Calculated properties

Calculations on A15 Mo3Sn with PET-OMat-S (machine-learned potential) (remark: without LO-TO splitting) yield a highest zone-center phonon of 238 cm⁻¹. With r2SCAN meta-GGA, we obtain for cuprite (dicopper oxide) (under 8 GPa) (remark: without LO-TO splitting) a highest zone-center phonon of 707 cm⁻¹. When Cu2O (Pn-3m) at ambient pressure is measured, the highest zone-centre phonon is 79 meV (Γ4- (Γ15-) mode). Calculations on Hf2SnPtSe8 (P2/m) with HSE06+D3(BJ) (remark: without LO-TO splitting) yield a highest zone-center phonon of 260 cm⁻¹. Calculations on Sr2Bi2O7 (Imma) (uniaxial strain ε = -2.4% along [001]) with r2SCAN meta-GGA (remark: without LO-TO splitting) yield a highest zone-center phonon of 682 cm⁻¹. Calculations on IrAgSn4 (P4/mmm) with PET-OMat-S (machine-learned potential) (remark: without LO-TO splitting) yield a highest zone-center phonon of 144 cm⁻¹. With PET-OMAD-S (machine-learned potential), we obtain for CdHfZn4 (P6/mmm) (remark: without LO-TO splitting) a highest zone-center phonon of 221 cm⁻¹. Calculations on Ge2Sn5Si (Cmm2) (+1.5% biaxial strain in the (001) plane) with r2SCAN meta-GGA (remark: without LO-TO splitting) yield a highest zone-center phonon of 334 cm⁻¹. Calculations on Pt5In (P-62m) (ε_biax = -1.6% in the (0001) plane) with HSE06 hybrid DFT (remark: without LO-TO splitting) yield a highest zone-center phonon of 187 cm⁻¹. Calculations on SrPdF6 (Fm-3m) ((001) plane strained biaxially by +3%, remaining dimensions unchanged) with PET-MAD-S 1.6 (machine-learned potential) (remark: without LO-TO splitting) yield a highest zone-center phonon of 585 cm⁻¹. With PET-OMat-S (machine-learned potential), we obtain for MnBeZn2O4 (I-42m) (uniaxial strain ε = -1.6% along [110]) (remark: without LO-TO splitting) a highest zone-center phonon of 652 cm⁻¹. With PET-OMat-S (machine-learned potential), we obtain for LaCo2SiGe (I4mm) (remark: without LO-TO splitting) a highest zone-center phonon of 369 cm⁻¹. With r2SCAN meta-GGA, we obtain for Rb2CdZrO4 (I-4) (remark: without LO-TO splitting) a highest zone-center phonon of 730 cm⁻¹. With Stillinger-Weber (force field), we obtain for zinc(II) sulfide (P3m1) (ε_biax = -0.5% in the (10-10) plane) (remark: without LO-TO splitting) a highest zone-center phonon of 476 cm⁻¹. Experimentally, unstrained ZnS (F-43m) has a highest zone-centre phonon of 276.9 cm⁻¹ (inelastic neutron scattering at room temperature). With r2SCAN meta-GGA, we obtain for Cd3HgS2Te2 (P3m1) (uniaxial strain ε = +2% along [0001]) (remark: without LO-TO splitting) a highest zone-center phonon of 270 cm⁻¹. With DFT (PBEsol), we obtain for Ca2MgGa3 (R-3m) (remark: without LO-TO splitting) a highest zone-center phonon of 307 cm⁻¹. Calculations on VPb2I6 (C2/m) with r2SCAN+rVV10 (remark: without LO-TO splitting) yield a highest zone-center phonon of 187 cm⁻¹.